r2SCAN meta-GGA run on Ga2 Ru3 Ti5 in P3m1 finished: volume = 16 Å³/atom
GFN1-xTB (tight binding) run on Bi2Se3 in R-3m, at 2 GPa finished: volume = 24 Å³/atom [experiment: Bi2Se3 (R-3m) at ambient pressure: volume 28.38 Å³/atom (diffraction)]
r2SCAN meta-GGA run on AgSe in I4/m (remark: doubtful) finished: volume = 25 Å³/atom
PET-OMat-S (machine-learned potential) run on Al6 B1 Sb7 in R3m finished: volume = 29 Å³/atom
DFT (PBEsol) run on ordered Mg0.2Zn0.4Hg0.4Te in Imm2 finished: volume = 32 Å³/atom
PBEsol+D3(BJ) run on ordered AlP0.2As0.6Sb0.2 in Imm2, Imm2-ordered, unlike-pair fraction 40% finished: volume = 23 Å³/atom
PET-OMat-S (machine-learned potential) run on Co5 Ir1 Ti6 in Immm, ε_[010] = -2%, uniaxial finished: volume = 14 Å³/atom
r2SCAN meta-GGA run on As1 Ga6 N2 P3 in P3m1 finished: volume = 18 Å³/atom
r2SCAN meta-GGA run on Na2AuGaF6 in C2/m finished: volume = 14 Å³/atom
DFT (PBEsol) run on ordered In0.75Al0.25Sb0.375As0.625 in R3m finished: volume = 29 Å³/atom
DFT (PBEsol) run on AgCd2GaO4 in Ama2 finished: volume = 15 Å³/atom
DFT-LDA run on Fe2Si in P-3m1, no spin finished: volume = 10 Å³/atom
EAM (force field) run on Ag3 Co3 W2 in Amm2, pressurized to 7.5 GPa (remark: doubtful: it relaxed to a cell whose proportions differ from the given one's by over 8%) finished: volume = 14 Å³/atom
HISS run on Ba2 Bi1 Ni4 Sn3 in P-4m2 finished: volume = 22 Å³/atom
DFT (PBEsol) run on ordered FeSi0.75Ge1.25 in C2 finished: volume = 16 Å³/atom
SevenNet-l3i5 (machine-learned potential) run on Mn2 P2 Ti1 in I4/mmm (remark: doubtful: it relaxed to a cell whose proportions differ from the given one's by over 8%) finished: volume = 13 Å³/atom
HSE06 hybrid DFT run on Hf1 O8 P2 Sr1 in P-3m1 finished: volume = 14 Å³/atom
DFT (PBEsol) run on In1 Ni4 in Imma finished: volume = 12 Å³/atom
rev-vdW-DF2 run on O3 Pb1 Sn1 in C2/m finished: volume = 16 Å³/atom [experiment: O3 Pb1 Sn1 (Fd-3m): volume 15.39 Å³/atom (diffraction)]
DFT (PBEsol) run on cubic double perovskite Ba2ZnWO6 finished: volume = 13 Å³/atom [experiment: volume 13.37 Å³/atom (diffraction)]
DFT (PBEsol) run on B4 Mn3 in Immm, (100) biaxial strain, ε = -0.8% finished: volume = 8 Å³/atom [experiment: unstrained B4 Mn3 (Immm): volume 8.24 Å³/atom (diffraction)]
r2SCAN meta-GGA run on Ag2 Cu1 Ga2 in I4mm finished: volume = 16 Å³/atom
r2SCAN meta-GGA run on Te8 W5 in C2/m finished: volume = 24 Å³/atom
DFT (PBEsol) run on Co6 Ir3 Rh1 in P3m1 finished: volume = 12 Å³/atom
HSE06 hybrid DFT run on Y3Ga5O12 in Ia-3d finished: volume = 12 Å³/atom [experiment: volume 11.55 Å³/atom (diffraction)]
optB88-vdW run on O3 Sb2 in P2_1/c (remark: doubtful: it relaxed to a cell whose proportions differ from the given one's by over 8%) finished: volume = 17 Å³/atom [experiment: O3 Sb2 (Fd-3m): volume 17.10 Å³/atom (diffraction)]
r2SCAN+SOC run on Pt1 Rh2 Sc3 in P4/mmm finished: volume = 17 Å³/atom
LDA+U run on Cr1 F6 in R-3, pressurized to 6 GPa finished: volume = 10 Å³/atom
HSE06+D3(BJ) run on C4H5BrClN3 in P-1, pressurized to 0.5 GPa finished: volume = 12 Å³/atom [experiment: C4H5BrClN3 (P-1) at ambient pressure: volume 11.97 Å³/atom (158 K, diffraction)]
r2SCAN meta-GGA run on Co1 Cs1 H6 Hg1 in P312, pressurized to 3 GPa finished: volume = 13 Å³/atom
SevenNet-l3i5 (machine-learned potential) run on C1 Si1 Ti3 in Cmcm finished: volume = 14 Å³/atom
DFT (PBEsol) run on Ba2 Co1 Se6 Zn1 in Fm-3m finished: volume = 24 Å³/atom